ordered Hf0.75Ti0.25O2 (space group I-42m) by DFT (LDA) -> calculated band gap 3.41 eV
PbSe, two-dimensional crystal by DFT-PBEsol -> calculated band gap 1.14 eV
ordered Sn0.5Ge0.5Se (space group Pm), [001]–[010] shear strain: +2.4% by PBEsol0 (remark: doubtful: the step to a band edge, which was taken from another method's bands, may not hold here) -> calculated band gap 0.87 eV
ordered SrHf0.5Zr0.5O3 (space group P4/mmm) by HSE06@PBE -> calculated band gap 5.32 eV
CdO3Sn2 (space group C2/m), under uniaxial strain of +1.2% in the [010] direction by DFT (r2SCAN) -> calculated band gap 1.41 eV
Pb4S3Se (space group Imm2) by PBE0@PBE -> calculated band gap 2.00 eV
Al4FeHgSe8 (space group F-43m) by DFT (LDA) -> calculated band gap 0.00 eV
ordered Hg0.5Zn0.5Se (space group P3m1), under biaxial strain of +0.5% in the (0001) plane by DFT-PBEsol -> calculated band gap 0.00 eV
gamma-N5P3, +2.4% biaxial strain parallel to (001), zero out-of-plane strain by PBEsol+D3(BJ) -> calculated band gap 2.47 eV; vs observed: N5P3 (amorphous): optical gap = 5.1 eV (film, approximate value)
Ge-IV by TPSS -> calculated band gap 0.00 eV
O3TiZn (space group R-3c) by DFT (LDA) -> calculated band gap 2.28 eV; vs observed: O3TiZn (R-3): band gap = 3.1 eV
anatase-type O2Zr, under biaxial strain of -1.5% in the (001) plane by HSE06@PBE -> calculated band gap 6.09 eV; vs observed: unstrained O2Zr (P21/c): band gap = 5.5 eV
monoclinic ClKO3 (space group P21/m) by TPSS -> calculated band gap 5.72 eV; vs observed: band gap = 8.0 eV (reflection and photoemission yield spectra)
Br2Pb (space group P42/mnm) by hybrid DFT (HSE06) -> calculated band gap 3.38 eV; vs observed: Br2Pb (Pnma): optical gap = 3.93 eV (8 K, two-photon excitation spectroscopy)
rock-salt ClLi (space group Fm-3m) by hybrid DFT (HSE06) -> calculated band gap 7.85 eV; vs observed: band gap = 9.33 eV
GeSbSn2 (space group Cm) by WC -> calculated band gap 0.00 eV
α-Al2O3 (space group R-3c) by DFT-PBE -> calculated band gap 5.76 eV; vs observed: band gap = 8.7 eV (α, single crystal)
In4GaAlN6 (space group Cm) by GW (G₀W₀@PBE) -> calculated band gap 1.17 eV
As2Ga4NP (space group P-42m), at 2 gigapascals by DFT (r2SCAN) -> calculated band gap 0.00 eV
SrPbTi2O6 (space group P4/mmm), -0.5% biaxial strain in the (001) plane by DFT (r2SCAN) -> calculated band gap 2.32 eV; vs observed: Pb0.5Sr0.5TiO3 (alloy): optical gap = 3.55 eV (film)
NiRb2Te2 (space group Immm), +2% [010] uniaxial strain, lateral dimensions fixed by PBE0 -> calculated band gap 2.08 eV
Al4GaN6Y (space group Cm), +4.5% biaxial strain parallel to (100), zero out-of-plane strain by HSE06@PBE -> calculated band gap 3.32 eV
TaTe4W (space group P-6m2) by LDA+SOC -> calculated band gap 0.00 eV
AuCl2Cu (space group P4/mmm) by r2SCAN+D3(BJ) -> calculated band gap 0.51 eV